{"compound": "rhombohedral Y7LuC3N", "space_group": "R3m", "system": "at 4.5 GPa", "method": "BEEF-vdW", "cell volume per atom [Å³ per atom]": 20.8}
{"compound": "orthorhombic dicalcium ruthenate", "space_group": "Cmce", "system": "at 12 GPa", "method": "PBEsol", "remark": "doubtful", "cell volume per atom [Å³ per atom]": 11.4, "lab value": "Ca2RuO4 (Pbca) at ambient pressure: volume = 12.69 Å³/atom (diffraction)"}
{"compound": "cubic NaAu3HfTe4", "space_group": "P-43m", "system": "+2.4% biaxial strain in the (001) plane", "method": "PET-MAD-S 1.6+D3(BJ) (machine-learned potential)", "cell volume per atom [Å³ per atom]": 30.7}
{"compound": "La4Zn3", "space_group": "R-3", "method": "PET-OMAD-S (machine-learned potential)", "cell volume per atom [Å³ per atom]": 25.4}
{"compound": "hexagonal Sc2BiSb", "space_group": "P-6m2", "method": "PBEsol", "cell volume per atom [Å³ per atom]": 25.6}
{"compound": "cubic ScCu7O12", "space_group": "Im-3", "system": "+3% biaxial strain in the (110) plane", "method": "r2SCAN", "cell volume per atom [Å³ per atom]": 9.6}
{"compound": "orthorhombic CdPb3SSe3", "space_group": "Amm2", "system": "Pm order", "method": "r2SCAN", "cell volume per atom [Å³ per atom]": 27.4}
{"compound": "Nb5MoCu4", "space_group": "P4/mmm", "method": "r2SCAN", "cell volume per atom [Å³ per atom]": 15.3}
{"compound": "La2YMn4Sn4", "space_group": "Immm", "system": "at 2 GPa", "method": "HISS", "remark": "not the ground state", "cell volume per atom [Å³ per atom]": 24.3}
{"compound": "tetragonal Ag4Al3", "space_group": "I4mm", "system": "-1.2% biaxial strain in the (001) plane", "method": "PET-OMAD-S (machine-learned potential)", "cell volume per atom [Å³ per atom]": 16.1}
{"compound": "tetragonal Zr6RuRh", "space_group": "I4/mmm", "system": "-2.4% biaxial strain in the (001) plane", "method": "PBEsol", "cell volume per atom [Å³ per atom]": 19.1}
{"compound": "orthorhombic SrAg2GeO4", "space_group": "I222", "method": "mBEEF", "cell volume per atom [Å³ per atom]": 15.2}
{"compound": "ScAsSb", "space_group": "P4/nmm", "method": "SevenNet-0 (machine-learned potential)", "cell volume per atom [Å³ per atom]": 22.3}
{"compound": "trigonal LaLuAl2O6", "space_group": "P-3m1", "method": "PBEsol", "cell volume per atom [Å³ per atom]": 12.3}
{"compound": "tetragonal Ti2InGe", "space_group": "P4/mmm", "method": "r2SCAN", "cell volume per atom [Å³ per atom]": 17.3}
{"compound": "tetragonal ordered CaIn0.8Al0.2", "space_group": "P4/mmm", "method": "r2SCAN", "cell volume per atom [Å³ per atom]": 27.8}
{"compound": "rhombohedral AlCuS2", "space_group": "R-3m", "method": "HSE06", "cell volume per atom [Å³ per atom]": 18.6, "lab value": "AlCuS2 (I-42d): volume = 18.38 Å³/atom (diffraction)"}
{"compound": "rhombohedral SrLu2HfO6", "space_group": "R-3", "method": "HSE06", "cell volume per atom [Å³ per atom]": 15.0}
{"compound": "tetragonal bismuth oxytelluride", "space_group": "I4/mmm", "method": "LDA", "cell volume per atom [Å³ per atom]": 19.5}
{"compound": "In5Ga3N8", "space_group": "C2/m", "method": "GFN1-xTB (tight binding)", "cell volume per atom [Å³ per atom]": 13.0}
{"compound": "monoclinic C10Br8N2", "space_group": "P2_1/c", "system": "at 3 GPa", "method": "optPBE-vdW", "cell volume per atom [Å³ per atom]": 18.1}
{"compound": "Li2MgNi3H9", "space_group": "P-3m1", "system": "-1.5% biaxial strain in the (0001) plane", "method": "r2SCAN", "cell volume per atom [Å³ per atom]": 6.7}
{"compound": "monoclinic Mg2Au3Ag4", "space_group": "C2/m", "system": "at 5 GPa", "method": "SevenNet-0 (machine-learned potential)", "cell volume per atom [Å³ per atom]": 17.2}
{"compound": "monoclinic Mg2CdGeSe4", "space_group": "Cm", "method": "rev-vdW-DF2", "cell volume per atom [Å³ per atom]": 21.9}